DFT results

We ran SevenNet-0 (machine-learned potential) on the point defect In_Cd (site 4 of 4) in cadmium mercury telluride Cd2HgTe3 (Pm, #6) (1 in 8) and found that its ΔE_sub is 0.17 eV.
When Si substituting for P in GaP (R-3m) (under +0.75% of biaxial strain in the (0001) plane, 1 in 14) is calculated with GGA-PBEsol, the a-axis lattice constant is 3.856 Å, the lattice constant c is 19.11 Å, the mean distance between the dopant and its 4 nearest neighbours is 2.353 Å and the relative change in volume per atom is 0.424 %.
We ran PET-OMat-S (machine-learned potential) on MnFeCo5Ni intermetallic (P4/mmm, #123) and found that its V/N is 10.9 Å^3/atom.
We ran PBE+D3(BJ) on the neutral point defect V_Te (next to 3 Hf) in hafnium titanium telluride HfTiTe4 (P-3m1, #164) (24-atom cell) and found that its electronic density of states near the Fermi level (within about 0.4 eV) is 0.513 states/eV per atom.
We ran DFT-LDA on a neutral Mg vacancy in MgZnO2 (R-3m) (under -1.5% of biaxial strain in the (0001) plane ({111} on the underlying cubic axes), 28-atom cell, from the pure elements) (remark: doubtful: it includes the strain energy of another functional's geometry) and found that its ΔEf is 7.02 eV.
We ran r²SCAN on the (010) facet of titanium molybdenum nitride TiMo3N2 (Imm2, #44) (6.3 Å film) and found that its E_surf is 2.00 J/m^2.
When a thin film exposing the (001) face of cobaltous oxide (about 12 Å thick, with Mn for the outermost Co) is calculated with GGA-PBEsol (remark: doubtful), the spin polarisation of the electronic states near the Fermi level is -70.90 %.
In the lab, NiFe (alloy, Fm-3m) shows an ordered moment of 2.6 μB (for Fe, neutron diffuse scattering). When NiFe intermetallic (P-6m2, #187) is calculated with GGA-PBEsol, the average Fermi velocity is 3.159 10⁵ m/s, the spin polarisation of the electronic states near the Fermi level is -41.84 % and the largest local spin magnetic moment μ_spin is 2.333 μ_B.
When Ag2 As2 S3 Se3 (Cm, #8) is calculated with GGA-PBE, the average distance from Se to its 4 nearest neighbors is 2.643 Å.
We ran r²SCAN on the neutral point defect Au_Ag (next to 2 Ag, 1 Au, 5 Cu and 4 Sn) in AuAg3Cu8Sn4 intermetallic (Cm, #8) (32-atom cell) and found that its average nearest-neighbor outward relaxation at the defect site is 0.010 Å and its maximum atomic displacement in the host lattice is 0.118 Å.
We ran GGA-PBEsol on InAlGa2Sb4 (Pmm2) and found that its ΔEf is -0.10 eV atom⁻¹.
We ran GGA-PBE on BeNi (R-3m) and found that its ρλ figure of merit for c-axis transport is 6.709 10⁻¹⁶ Ω m².